SrHfV$_2$O$_8$ in C2/m, +0.75% uniaxial strain along [001] / GGA-PBEsol / calculated band gap E$_g$: 3.04 eV
Bi$_2$S$_2$Se in Immm / HSE06 / calculated band gap E$_g$: 1.26 eV
K$_2$TeBr$_3$Cl$_3$ in Cm / HSE06 / calculated band gap E$_g$: 3.17 eV
Cs4AuI2Cl in P2/m / r2SCAN+D3(BJ)-ATM+SOC / calculated band gap E$_g$: 3.60 eV
Ag$_2$HPS$_4$ in P1 / HSE06 / calculated band gap E$_g$: 2.90 eV
CuPS$_3$ in P4$_2$/mnm, +3.6% uniaxial strain along [001] / DD-r2SCANH / calculated band gap E$_g$: 2.35 eV; vs lab value: unstrained CuPS3 (P42/mnm): band gap = 2.2 eV (298 K, UV-vis diffuse reflectance)
Ca$_3$ZnAl$_3$Sn$_2$ in P$\bar{6}$2m / HSE06 / calculated band gap E$_g$: 0.00 eV
CaPtTe in I4$_1$md / HSE06 / calculated band gap E$_g$: 0.00 eV
Pb$_3$SnS$_4$ in C2/m, -1.5% biaxial strain in the (001) plane / HSE03 (remark: doubtful: the gap is so narrow that the bands may be crossed or inverted) / calculated band gap E$_g$: 0.09 eV
Hf$_3$Pt$_2$SSe$_9$ in P3m1, -0.5% uniaxial strain along [1-100] / OFR2 / calculated band gap E$_g$: 0.37 eV
TiCu$_3$ in Pm$\bar{3}$m / HSE06 / calculated band gap E$_g$: 0.00 eV
Al2BAs3 in P3m1 / HSEsol / calculated band gap E$_g$: 1.17 eV
PbSi$_4$C$_5$ in I$\bar{4}$m2 / BLYP / calculated band gap E$_g$: 1.14 eV
Ti$_4$RuPd in P4/mmm / r²SCAN / calculated band gap E$_g$: 0.00 eV
YZnSn2 in P4/nmm, +1% biaxial strain in the (001) plane / HSE06 / calculated band gap E$_g$: 0.00 eV
CsLiTeCl6 in P312, at 2 GPa / HSE06 / calculated band gap E$_g$: 3.81 eV